Simulation summary

brookite titanium(IV) oxide (#61), +0.8% uniaxial strain along [001] / DFT-PBEsol (remark: without LO-TO splitting) / ω_max(Γ): 838 1/cm; vs expt.: unstrained TiO2 (rutile, P42/mnm): highest zone-centre phonon = 826 cm⁻¹ (Raman)